DFT results

- InGa3Al2N6 in P3m1, -1.5% biaxial strain in the (0001) plane: DFT (PBEsol) volume 11.4 A^3/atom
- hafnium molybdenum oxide HfMoO5 in C2/m, Cm ordering, 86% unlike pairs: PET-MAD-S 1.6 (machine-learned potential) volume 14.3 A^3/atom
- Zn7S4Se3 in R3m, -2.4% biaxial strain in the (0001) plane: MACE-MPA-0 (machine-learned potential) volume 21.0 A^3/atom
- B2 ScAg: DFT (PBEsol) volume 19.3 A^3/atom; vs expt.: volume 19.86 Å³/atom (diffraction)
- cubic KBH4 in F-43m: DFT (PBE) volume 12.6 A^3/atom; vs expt.: KBH4 (P42/nmc): volume 12.01 Å³/atom (diffraction)
- alpha-Mg3Sb2: r2SCAN meta-GGA volume 26.2 A^3/atom; vs expt.: volume 26.18 Å³/atom (diffraction)
- β-CuBr in P63mc: PBE+D3(BJ) volume 22.5 A^3/atom; vs expt.: volume 23.77 Å³/atom (diffraction)
- NaCl-type BaSe, under 0.5 GPa pressure: LAK volume 37.7 A^3/atom; vs expt.: BaSe (Fm-3m) at ambient pressure: volume 35.94 Å³/atom (diffraction)